Task: estimate the EAM (force field) result for Pd3Pt [#65].
Answer: V/N 15 Å3/atom

Q: What does SG4 give for ZnMgTe2 [#122] (under biaxial strain of -1% in the (110) plane)?
A: The V/N is 30 Å3/atom.

Q: What does mBEEF give for VZrHf2N4 [#156]?
A: The V/N is 11 Å3/atom.

As measured, Rh (Fm-3m) has a volume of 13.75 Å³/atom (diffraction).
Task: estimate the GFN1-xTB (tight binding) result for hcp rhodium.
Answer: V/N 14 Å3/atom

Q: What does HISS give for Zn3Cd4S5Te2 [#160] (under biaxial strain of -1% in the (0001) plane)?
A: The V/N is 25 Å3/atom.

Task: estimate the DFT-PBEsol result for GaLiSeS [#24].
Answer: V/N 21 Å3/atom

Experimentally, KBiO2 (C2/c) has a volume of 18.92 Å³/atom (diffraction).
Q: What does DFT (r2SCAN) give for KBiO2 [C2/c]?
A: The V/N is 19 Å3/atom.

Q: What does BEEF-vdW give for In2GaP2As [I-4m2] (-1.5% biaxial strain in the (001) plane)?
A: The V/N is 25 Å3/atom.

Task: estimate the r2SCAN+D3(BJ) result for SnPd5Se2 [#139] (under biaxial strain of +3% in the (001) plane).
Answer: V/N 18 Å3/atom

Task: estimate the hybrid DFT (HSE06) result for Ga4InSb5 [#160].
Answer: V/N 30 Å3/atom

As measured, unstrained SiS2 (I-42d) has a volume of 21.34 Å³/atom (diffraction).
Task: estimate the SG4 result for tetragonal SiS2 [I-42d] (-0.8% biaxial strain in the (100) plane).
Answer: V/N 21 Å3/atom

Measurements on NbTe2 (C2/m) find a volume of 26.20 Å³/atom (diffraction).
Task: estimate the r2SCAN+D3(BJ) result for 1T-NbTe2 [P-3m1].
Answer: V/N 27 Å3/atom

Q: What does optPBE-vdW give for CuNb5 [#65]?
A: The V/N is 17 Å3/atom.

Q: What does r2SCAN+D3(BJ) give for PF3 [Ama2] (at 1.5 GPa) (remark: doubtful)?
A: The V/N is 15 Å3/atom.

Q: What does hybrid DFT (HSE06) give for LaBa3O4 [#12]?
A: The V/N is 20 Å3/atom.

Q: What does PET-MAD-S 1.6 (machine-learned potential) give for Sc2Rb2F4BrCl3 [#107]?
A: The V/N is 24 Å3/atom.

Task: estimate the DFT-PBEsol result for InBPSb [#25].
Answer: V/N 21 Å3/atom

Task: estimate the DFT-PBEsol result for MoV6 [#148] (under biaxial strain of -1.5% in the (0001) plane).
Answer: V/N 13 Å3/atom

Task: estimate the DFT (r2SCAN) result for Cd2Hg2MgS5 [#44].
Answer: V/N 25 Å3/atom

Q: What does DFT-PBEsol give for Zn3S2Te [#156]?
A: The V/N is 22 Å3/atom.

In the lab, ZrS (P4/nmm) shows a volume of 19.88 Å³/atom (diffraction).
Q: What does OFR2 give for WC-type zirconium monosulfide [#187]?
A: The V/N is 18 Å3/atom.

Q: What does DFT-PBEsol give for Sc2AgAl [Cmcm]?
A: The V/N is 19 Å3/atom.

Q: What does DFT-PBEsol give for SnCuLaS3 [#11]?
A: The V/N is 23 Å3/atom.

Q: What does DFT-PBEsol give for GaIr2W [#123]?
A: The V/N is 14 Å3/atom.

Q: What does BEEF-vdW give for BaRhAu2 [R-3m]?
A: The V/N is 26 Å3/atom.

Task: estimate the hybrid DFT (HSE06) result for Ga3InPSb2As [#25].
Answer: V/N 27 Å3/atom

Q: What does DFT (LDA) give for GaB2P3 [#156] (at 8 GPa)?
A: The V/N is 13 Å3/atom.

Experiment gives SiO2 (P3221) a volume of 12.56 Å³/atom (298 K, diffraction).
Task: estimate the PET-OMAD-S (machine-learned potential) result for silica [#4].
Answer: V/N 15 Å3/atom

Q: What does DFT-PBEsol give for In5As2Sb3 [#44]?
A: The V/N is 32 Å3/atom.

Q: What does PET-MAD-S 1.6 (machine-learned potential) give for Si3C2Ge [Cm]?
A: The V/N is 14 Å3/atom.

Q: What does DFT-PBEsol give for Zn4SSe3 [#160]?
A: The V/N is 22 Å3/atom.

Q: What does MACE-MPA-0 (machine-learned potential) give for La2NCl [#166]?
A: The V/N is 22 Å3/atom.